Calculated properties

ordered Sc₀.₇₅In₀.₂₅N [P4̄3m], -1% (111) biaxial strain
functional: DFT-PBE
mean electron effective mass: 0.32 electron masses

CuSnZn₂O₄ [C2/m], -0.75% (001) biaxial strain
functional: DFT-PBE
volume: 13 Å³ per atom

ordered Ga₀.₅Al₀.₅N [P3m1], +1% (0001) biaxial strain
functional: PBE+D3(BJ)
theoretical band gap: 2.8 eV

AlWMo [Imm2], P = 16 GPa
functional: PET-OMat-S (machine-learned potential)
volume: 15 Å³ per atom

Hf3SiO8 [P2/m]
functional: B3LYP
theoretical smallest direct gap: 4.897 eV

BaTiS₃ (barium titanium trisulfide) [P6₃/mmc]
functional: DFT (LDA)
formation energy: -1.9 eV per atom

BaSnO₃ (barium metastannate) [Pm3̄m], with the lattice vectors of SrSnO₃
functional: PET-OMat-S (machine-learned potential)
remark: without LO-TO splitting
highest zone-center phonon frequency: 645 cm⁻¹
observed: BaSnO3 (cubic perovskite, Pm-3m): highest zone-centre phonon 723 cm⁻¹ (single crystal, LO3 mode, flux-grown, far-IR spectroscopy)

hexagonal cadmium(II) telluride, initial space group Cmc21
functional: DFT-r2SCAN
theoretical band gap: 1.2 eV
observed: CdTe (P63mc): band gap 1.47 eV (film, UV-Vis absorption)

GaAlO3 [R3m], +1.6% biaxial strain in the (11-20) plane, other dimensions held
functional: TASK
mean electron effective mass: 0.34 electron masses

Ga₂Al₂AsP₃ [Fmm2], +2% axial strain along [010] at fixed cross-section
functional: rSCAN
theoretical smallest direct gap: 1.704 eV

Ge₂Si [P3m1]
functional: DFT-PBEsol
lattice constant a: 3.961 Å
lattice constant c: 19.37 Å
density: 4.375 g/cm³
mean distance to the nearest neighbour: 2.412 Å
shortest distance from Si to another atom: 2.398 Å

TiN (titanium(III) nitride), -3.6% axial strain along [111] at fixed cross-section
functional: SevenNet-0 (machine-learned potential)
energy relative to the unstrained cell: 16.92 meV/atom
uniaxial stress, positive in tension: -16.06 GPa

SrCd₄La [F4̄3m]
functional: AM05
density of states within about 0.2 eV of the Fermi level: 0.544 states/eV per atom

PbZn₃Se₂Te₂ [Cm]
functional: DFT-PBEsol
volume: 28 Å³ per atom

KPtS6I [P312]
functional: MACE-MPA-0 (machine-learned potential)
volume: 30 Å³ per atom

P2WO8 [Pnnm]
functional: HSE06@PBE
theoretical band gap: 3.5 eV

InSe (indium(II) selenide), free-standing 2D crystal, biaxially strained in plane by -0.75%
functional: DFT-PBE
hole mass (harmonic mean over directions): 3.112 m_e
energy relative to the unstrained cell: 1.184 meV/atom
mean in-plane stress, positive in tension: -0.499 N/m

Si₂CGe [R3m]
functional: GFN1-xTB (tight binding)
volume: 17 Å³ per atom

wurtzite cadmium monosulfide
functional: PW91
theoretical smallest direct gap: 1.073 eV
observed: band gap 2.5 eV (298 K)

CoB (cobalt monoboride) [Pnma], +2.4% [010] uniaxial strain
functional: DFT-PBE
remark: doubtful
density of states within about 0.2 eV of the Fermi level: 0.183 states/eV per atom

B₁₂GeC₂ [Cm], +1.2% [001] uniaxial strain
functional: rev-vdW-DF2
theoretical smallest direct gap: 2.140 eV

ordered ZnS₀.₅Se₀.₅ [Pmn2₁], -0.8% (010) biaxial strain
functional: PBE+D3(BJ)
theoretical band gap: 1.6 eV

SnHfSe₄ [Cmmm]
functional: DFT-PBE
density of states within about 0.2 eV of the Fermi level: 0.172 states/eV per atom

InAlAsSb [R3m]
functional: SevenNet-l3i5 (machine-learned potential)
formation energy: -0.2 eV per atom

Se (elemental selenium) [P3₁21], -1% (0001) biaxial strain
functional: vdW-DF2
theoretical band gap: 0.6 eV
observed: unstrained Se (grey (trigonal), P3121): band gap 1.8 eV

AuCu3-type ThSn₃
functional: DFT-r2SCAN
formation energy: -0.4 eV per atom

ordered Ge₀.₅Si₀.₅O₂ [Pmn2₁]
functional: DFT-PBE
theoretical band gap: 2.9 eV

ordered AlAs₀.₅Sb₀.₅ [R3m]
functional: mBJ
theoretical band gap: 1.1 eV

8H-zinc monosulfide
functional: HSE06@PBE
theoretical band gap: 3.2 eV
observed: band gap 3.83 eV (8H)

Hf₅Al₂C₃ [R3̄m], P = 4 GPa
functional: DFT-PBE
change in volume: -2.520 %

ordered Sn₀.₅Ge₀.₅ [Pmma]
functional: LAK
theoretical band gap: 0.0 eV

CsBiNb₂O₇ [P4/mmm]
functional: MACE-MPA-0 (machine-learned potential)
shear modulus (Hill average): 34.97 GPa
Young's modulus (Hill average): 90.93 GPa
elastic constant C11: 195.8 GPa
elastic constant C12: 17.00 GPa
elastic constant C13: 46.05 GPa
elastic constant C33: 95.77 GPa